Calculated properties

Q: What does r2SCAN+rVV10 give for Mg(0001) on a Na2O(111) substrate?
A: The film–substrate separation is 3.21 Å.

Q: What does DFT-r2SCAN give for PtCuAg2 (No. 25)?
A: The Vzz at the Pt nucleus is -8.94 ×10²¹ V/m² and the EFG asymmetry parameter η at the Pt site is 0.30.

Task: estimate the r2SCAN + spin-orbit coupling result for Co2MnSi (P4/mmm).
Answer: magnetocrystalline anisotropy K -0.046 MJ/m³ and magnetic anisotropy ΔE -0.0042 meV per magnetic atom
In experiments on Co2MnSi (phase not stated), the magnetic anisotropy constant is 0.009 MJ/m³ (cubic anisotropy, magnitude only, in-plane easy axis [110], (001) epitaxial annealed film, Brillouin light scattering).

Q: What does r2SCAN+rVV10 with HSE06 band edges give for interstitial Be in MgBe2Te3 (No. 9) (at the allowed chemical potentials that minimize its formation energy)?
A: The defect formation energy with EF halfway between the VBM and CBM is 3.03 eV.

Q: What does r2SCAN + spin-orbit coupling give for Ni9Rh2Cu (No. 123)?
A: The orbital moment μL of Rh for spins parallel to the c axis is 0.070 Bohr magnetons, the orbital moment μL of Cu for spins parallel to the c axis is 0.001 Bohr magnetons, the orbital contribution to the Rh magnetic moment with spins oriented along the a axis is 0.076 Bohr magnetons and the orbital contribution to the Cu magnetic moment with spins oriented along the a axis is 0.002 Bohr magnetons.

Q: What does DFT-r2SCAN give for ScRhSn (No. 189)?
A: The lowest bulk plasmon energy is 11.10 eV and the spectral width of the hyperbolic regime is 0.25 eV.

Q: What does r2SCAN with HSE06 band edges give for the AuSn/AlAs(001) contact (remark: this method failed its lab check)?
A: The ΦBn is 0.91 eV and the ΦBp is 1.08 eV.

Q: What does G₀W₀@r2SCAN, plus r2SCAN's shift by spin-orbit coupling give for RbCuZrSe3 (No. 63) (lattice parameters and atomic positions from r2SCAN+rVV10)?
A: The calculated bandgap energy is 1.13 eV.
Experiment gives it a band gap of 0.95 eV (diffuse reflectance).

Q: What does r2SCAN with HSE06 band edges give for O-site F in Ba2LaNbO6 (No. 12) (on the 4i (0.27, 0, 0.2) site) (remark: further charges may be stable)?
A: The charge-state transition level (0/+1) under the CBM is 0.24 eV.

Task: estimate the DFT-r2SCAN result for SnO(SeO3) (No. 46) (temp. 300 K).
Answer: frequency at 50% cumulative lattice thermal conductivity for 100 nm grains 70 cm⁻¹ and frequency at 90% cumulative lattice thermal conductivity for 100 nm grains 387 cm⁻¹

Q: What does DFT-r2SCAN give for Mg3CoPd12 (No. 123)?
A: The average Bader charge of Mg is 1.62 e, the average Bader charge of Co is 0.62 e and the average Bader charge of Pd is -0.46 e.

Task: estimate the r2SCAN + spin-orbit coupling result for Sc4MnRu5 (No. 123).
Answer: orbital magnetic moment of manganese with spins along the b axis 0.027 Bohr magnetons and orbital contribution to the Mn magnetic moment with spins oriented along the a axis 0.028 Bohr magnetons

Q: What does HSE06 + spin-orbit coupling give for Ti2Pt2GaSb (No. 122)?
A: The intrinsic electron or hole concentration at 600 K is 9e+14 cm⁻³.

Task: estimate the DFT-r2SCAN result for La8Au2In (C2/m).
Answer: absolute value of the nuclear quadrupole coupling constant of indium 15.5 MHz and In NQR frequency ν_NQR (highest line) 2.56 MHz

Task: estimate the r2SCAN+rVV10 shifted to the HSE06 gap result for C16H12N4O2S (No. 2).
Answer: RI at 589 nm 1.23

Q: What does r2SCAN+U+rVV10 give for CsTlWBr6 (No. 163)?
A: The T_Curie is 7.6 K, the magnetic ordering temperature in the mean-field approximation is 9.6 K, the Curie–Weiss θ is 9.6 K, the width of the magnon spectrum is 3.4 meV, the spin-wave stiffness is 25 meV Å² and the exchange stiffness constant is 0.06 pJ/m.

Q: What does r2SCAN with HSE06 band edges give for W on Ta's site in Sr2GaTaO6 (I4/m) (remark: further charges may be stable)?
A: The ZPL (h⁺ capture at q = 0) is 4.06 eV, the reorganization energy for hole capture by the q = 0 defect is 0.97 eV, the average phonon energy for hole capture in charge state 0 is 84 meV, the lower-bound Huang-Rhys factor for capture of a hole by the defect with charge 0 is 11.5, the classical energy barrier for hole capture by multiphonon emission at charge 0 is 2.48 eV and the luminescence peak if a centre of charge 0 captures a hole radiatively is 3.09 eV.

Task: estimate the DD-RSH-CAM result for As-site Sn in lanthanum diarsenide (No. 14) (Wyck. 4e, frac. coords [0.28, 0.62, 0.45]).
Answer: charge-state transition level (-1/0) referenced to the VBM 0.11 eV and charge-state transition level (-1/0) under the CBM 0.14 eV

Q: What does r2SCAN+U give for Bi2ZnCoO6 (No. 146)?
A: The Bi root mean square displacement (1D RMSD) at 0 K is 0.031 Å, the Zn root mean square displacement (1D RMSD) at 0 K is 0.042 Å, the Co root mean square displacement (1D RMSD) at 0 K is 0.034 Å and the O root mean square displacement (1D RMSD) at 0 K is 0.057 Å.

Q: What does DFT-r2SCAN give for the 197Au Mössbauer spectrum of IrAuZn2 (P4/mmm)?
A: The Au quadrupole splitting is 3.29 mm/s, the Vzz at the Au nucleus is 31.0 ×10²¹ V/m² and the EFG asymmetry parameter η at the Au site is 0.00.

Q: What does DFT-r2SCAN give for Bi2ScIrO8 (No. 65)?
A: The EFG asymmetry parameter η at the Bi site is 0.00.

Task: estimate the r2SCAN + spin-orbit coupling result for CoCr4Te8 (No. 164).
Answer: orbital moment μL of Co for spins parallel to the c axis 0.019 Bohr magnetons and orbital contribution to the Co magnetic moment with spins oriented along the a axis 0.018 Bohr magnetons

Q: What does r2SCAN with HSE06 band edges give for Mg-site Al in gamma-magnesium orthosilicate (remark: further charges may be stable)?
A: The charge-state transition level (0/+1) referenced to the VBM is 6.48 eV.

Task: estimate the DFT-r2SCAN result for Ni2AuGa (No. 123).
Answer: Vzz at the Au nucleus -16.6 ×10²¹ V/m² and EFG asymmetry parameter η at the Au site 0.00